Simulation summary

formula; space group; case; functional; calculated band gap [eV]; measured
In3CuCo; P3m1; (11-20)-plane biaxial strain: +1%; DFT-LDA; 0.00; -
InVTiC; P-3m1; -; r2SCAN+D3(BJ); 0.00; -
Cs4Cu3AgPo4; I-42m; -; r2SCAN meta-GGA; 0.51; -
MoTaSe2Te2; P3m1; (0001)-plane biaxial strain: +1.6%; rVV10; 0.00; -
In2Al3As3P2; Imm2; at 8 GPa; r2SCAN+D3(BJ); 1.43; -
Ni3Mn; R-3m; -; HSE06 hybrid DFT; 0.00; Ni3Mn (ordered fcc, Pm-3m): band gap 0 eV (metallic, no gap)
PtRbO6Br; P312; constrained to the RbPtO6I lattice; HSE06 hybrid DFT; 2.54; -
Ti3Mo3Au2; R32; -; rev-vdW-DF2; 0.00; -
Ca4As2HBr; R-3m; on the lattice of Sr4As2HBr; DFT (PBEsol); 1.71; -
ordered Ga0.5Al0.5P0.75Sb0.25; R3m; [0001], [1-100] shear strain component = +4.5%; GW (G0W0 from HSE06); 1.20; -
MgAgGaSe2S; P1; -; r2SCAN+D3(BJ); 1.10; -
Al4Ir5W; P4/mmm; -; HSE12+SOC; 0.00; -
ordered Mo0.5W0.5Se2; P-6m2; -; HSE06+D3(BJ); 1.15; Mo0.5W0.5Se2 (monolayer, P63/mmc): optical gap 1.63 eV (monolayer, 12 K, photoluminescence)
WMo2Se6; Cm; under 1 GPa pressure; HSE06+D3; 1.42; -
wurtzite ZnO; P63mc; +1% uniaxial strain along [11-20]; mTASK; 2.13; unstrained ZnO (wurtzite, P63mc): band gap 3.2 eV
Pt3PdFe4; I4/mmm; -; HSEsol; 0.00; -